crystal & symmetry & case & functional & result & experimental value \\
\hline
C₄H₄I₂ZnN₂ & Imma, no. 74 & at 1.5 GPa & sX-LDA & calculated lowest direct band-gap energy E_dir 2.388 eV & - \\
Zn4SSe3 & Pmm2 & - & hybrid DFT (HSE06) & calculated lowest direct band-gap energy E_dir 2.466 eV; hole effective mass (harmonic mean over directions) 0.353 m_e; Voigt–Reuss–Hill shear modulus 30.43 GPa; VRH-averaged elastic modulus E 78.97 GPa; ν_VRH 0.298; longitudinal wave speed c_L in a polycrystal 4.627 km/s & - \\
CaAl2S4 & I422 & - & GW (G0W0@r2SCAN) & calculated lowest direct band-gap energy E_dir 5.621 eV & CaAl2S4 (Fddd): band gap 4.63 eV (single crystal, 300 K, optical energy gap) \\
boron monoselenide & Fmm2, no. 42 & - & rev-vdW-DF2 & calculated lowest direct band-gap energy E_dir 2.955 eV & - \\
Ba2LaTaO6 & R-3 & -0.75% uniaxial strain along [1-100] & RS-DDH & calculated lowest direct band-gap energy E_dir 5.645 eV & - \\
Na₃SeO₄F & I4/mcm, no. 140 & - & WC & calculated lowest direct band-gap energy E_dir 3.739 eV & - \\
SnSi₄O₉ & C2, no. 5 & at 1.5 GPa & r2SCAN0 & calculated lowest direct band-gap energy E_dir 5.401 eV & - \\
C₆H₁₄N₈NiO₂ & P2₁/c, no. 14 & at 2 GPa & hybrid DFT (HSE06) & calculated lowest direct band-gap energy E_dir 3.028 eV & - \\
C₆H₈N₂O₂ & P2₁/c, no. 14 & at 1 GPa & r2SCAN+D3(BJ)-ATM & calculated lowest direct band-gap energy E_dir 2.447 eV & - \\
Mg2Hg4SSe5 & P3m1 & - & hybrid DFT (HSE06) & calculated lowest direct band-gap energy E_dir 0.450 eV & - \\
Cs₃RhF₆ & C2/m, no. 12 & +2% uniaxial strain along [010] & hybrid DFT (HSE06) & calculated lowest direct band-gap energy E_dir 4.688 eV & - \\
MgGaF₅ & C2/c, no. 15 & - & Hartree-Fock & calculated lowest direct band-gap energy E_dir 18.49 eV & - \\
AlBNP & C2/m & at 5 GPa & revM06 & calculated lowest direct band-gap energy E_dir 3.831 eV & - \\
Na₂ScBiSe₂S₂ & P2/m, no. 10 & +1.5% biaxial strain in the (001) plane, other dimensions held & LAK & calculated lowest direct band-gap energy E_dir 2.334 eV & - \\
MgZn₅S₄Se₂ & P3m1, no. 156 & - & DD-r2SCANH & calculated lowest direct band-gap energy E_dir 3.171 eV & - \\
Y₂Nb₂SiO₉ & C2/m, no. 12 & on the lattice of La2Nb2SiO9 & hybrid DFT (HSE06) & calculated lowest direct band-gap energy E_dir 1.079 eV & - \\